Computed values

HSE06 hybrid DFT run on Li2RhScO4 [P-3m1] finished: calculated band gap = 2.91 eV
GGA-PBE run on Al3P2As [P3m1], (0001) in-plane biaxial strain of -1.2% finished: calculated band gap = 1.22 eV
HSE06@PBE run on orthorhombic magnesium germanium nitride [Pna21] finished: calculated band gap = 4.30 eV; vs measured: MgGeN2 (Pna21): band gap = 4.28 eV (film, optical transmittance)
GW (G0W0 from PBEsol) run on TiAsCl [P3m1] finished: calculated band gap = 0.72 eV